Calculated properties

Calculations on Sn2WMoS8 (space group P3m1, #156) with r2SCAN+rVV10 yield a formation energy of -0.5 eV per atom.
With DFT-PBEsol, we obtain for TaNbMn (space group Imma, #74) (alternating spin-up and spin-down (100) planes) a density of states within about 0.4 eV of the Fermi level of 1.079 states/eV per atom, a largest spin moment on one atom of 0.000 μB and an energy relative to the ferromagnetic start of 7.14 meV per Mn atom.
Calculations on La6UO12 (space group R-3) (+1.5% biaxial strain in the (0001) plane, other dimensions held) with DFT (r2SCAN) (remark: without LO-TO splitting) yield a highest zone-center phonon of 676 cm⁻¹.
With DFT-PBEsol, we obtain for mercuric telluride (space group P3_221, #154) (-1.2% [0001] uniaxial strain) a volume of 30 Å³ per atom. In experiments on unstrained HgTe (F-43m), the volume is 33.70 Å³/atom (diffraction).